Computed values

* MgBeSe2 (space group Pna2_1, orthorhombic): DFT (r2SCAN) formation energy per atom -1.17 eV atom⁻¹
* Mn16TiSi15O48 (space group P1, triclinic): r²SCAN+U formation energy per atom -2.71 eV atom⁻¹
* PbMg8Cd23Se32 (space group P-42m, tetragonal): HSEsol formation energy per atom -0.88 eV atom⁻¹
* Li2C2 (space group Immm, orthorhombic): hybrid DFT (HSE06) formation energy per atom -0.01 eV atom⁻¹; vs observed: formation enthalpy = -59.4 kJ/mol (give or take 0.022, at 298 K, from the heat of hydrolysis)
* LaCrO3 (space group R-3c, rhombohedral): r²SCAN+U formation energy per atom -3.20 eV atom⁻¹; vs observed: LaCrO3 (Pnma): formation enthalpy = -1536 kJ/mol (298.15 K, from solid-state cell emf measured at 875-1175 K)
* LiSn4Te5 (space group I4/mmm, tetragonal): r²SCAN+rVV10 formation energy per atom -0.38 eV atom⁻¹
* AgAuSnTe3 (space group P2_1/m, monoclinic): r²SCAN+rVV10 formation energy per atom -0.10 eV atom⁻¹
* MnVOF5·4H2O (space group P1): HSE06+D3 formation energy per atom -1.80 eV atom⁻¹
* DyFe5B2 (space group Immm, orthorhombic): DFT (r2SCAN) formation energy per atom -0.23 eV atom⁻¹
* HfZr5N6 (space group C2/m, monoclinic): DFT (r2SCAN) formation energy per atom -1.93 eV atom⁻¹
* CsB3O5 (space group P2_12_12_1, orthorhombic): DFT (r2SCAN) formation energy per atom -2.59 eV atom⁻¹
* pyrochlore Cd2Ta2O7: DFT (r2SCAN) formation energy per atom -2.50 eV atom⁻¹
* Ba3Mg8Cd(PO4)8 (space group P-3, trigonal): r²SCAN0 formation energy per atom -2.91 eV atom⁻¹
* BaLa2O4 (space group Fd-3m, cubic): DFT (r2SCAN) formation energy per atom -3.41 eV atom⁻¹
* Sr2ZnTeO6 (space group P21/c): DFT (r2SCAN) formation energy per atom -2.23 eV atom⁻¹
* Er9Ni18Al27N (space group P-6m2), no spin: DFT (r2SCAN) formation energy per atom -0.68 eV atom⁻¹
* ScSbS3 (space group P2_1/m, monoclinic): r²SCAN+rVV10 formation energy per atom -1.22 eV atom⁻¹
* Fe4Pt5 (space group I4/mmm, tetragonal): DFT (r2SCAN) formation energy per atom -0.25 eV atom⁻¹
* PtAg5 (space group C2/m, monoclinic): DFT (r2SCAN) formation energy per atom -0.02 eV atom⁻¹
* In2SnTe (space group P4/nmm, tetragonal): DFT (r2SCAN) formation energy per atom -0.03 eV atom⁻¹
* Ca5Si2N6 (space group C2/c, monoclinic): r²SCAN+rVV10 formation energy per atom -1.41 eV atom⁻¹
* Ti2VC2 (space group C2/m, monoclinic): DFT (r2SCAN) formation energy per atom -0.76 eV atom⁻¹
* Ta27S50 (space group P1, triclinic): DFT (r2SCAN) formation energy per atom -1.23 eV atom⁻¹
* Li2Rh3B2 (space group Pbam, orthorhombic): DFT (r2SCAN) formation energy per atom -0.53 eV atom⁻¹